Calculated properties

We ran r2SCAN0 on chromium(III) sulfate (R-3, No. 148) and found that its spin moment of Cr is 2.46 μB.
We ran r2SCAN0 on kalininite (zinc thiochromite) and found that its spin moment of Cr is 2.86 μB.
When chromium(II) fluoride (P21/c, No. 14) is calculated with AM05, the spin moment of Cr is 3.03 μB. Experiment gives it an ordered moment of 3.96 μB (distorted rutile, for Cr).
We ran HSE06+D3 on AlB2-type chromium diboride and found that its spin moment of Cr is 2.27 μB. Measurements on it find an ordered moment of 0.5 μB (hexagonal C32 (AlB2-type), single crystal, for Cr, neutron scattering).
We ran rVV10 on chromium monosilicide (P213, No. 198) and found that its spin moment of Cr is 0.00 μB.
We ran r2SCAN+D3 on chromium(III) oxychloride (Pmmn, No. 59) and found that its spin moment of Cr is 2.44 μB.
When marcasite chromium diantimonide is calculated with vdW-DF-cx, the spin moment of Cr is 2.54 μB. Experimentally, it has an ordered moment of 1.94 μB (marcasite/loellingite type, for Cr, 4 K, neutron diffraction).
We ran LAK on chromium(II) orthosilicate (Fddd, No. 70) and found that its spin moment of Cr is 2.96 μB.
When A15 Cr3Ir is calculated with BEEF-vdW, the spin moment of Cr is 1.34 μB.
When L12 CrPt3 is calculated with PBEsol, the spin moment of Cr is 2.62 μB and the spin moment of Pt is 0.03 μB. Measurements on it find an ordered moment of 2.22 μB (for Cr, 300 K, ordered alloy) and an ordered moment of 0.27 μB (Cu3Au (L1_2) type, for Pt, 298 K, antiparallel to Cr moment, neutron diffraction).
When Cr5B3 (I4/mcm, No. 140) is calculated with HSE06+D3, the spin moment of Cr is 1.64 μB.
When NaCrSi2O6 (C2/c, No. 15) is calculated with r2SCAN+D4, the spin moment of Cr is 2.40 μB. Measurements on it find an ordered moment of 2.3 μB (for Cr).
When Cr5Ge3 (I4/mcm, No. 140) is calculated with BLYP, the spin moment of Cr is 1.71 μB.
When Cr3B4 (Immm) is calculated with optB88-vdW, the spin moment of Cr is 0.00 μB.
When monoclinic chromium(III) chloride is calculated with rVV10, the spin moment of Cr is 2.58 μB. Measurements on CrCl3 (hexagonal) find an ordered moment of 2.7 μB (for Cr, neutron diffraction).
When A15 Cr3Ga is calculated with PBE+D3, the spin moment of Cr is 0.00 μB.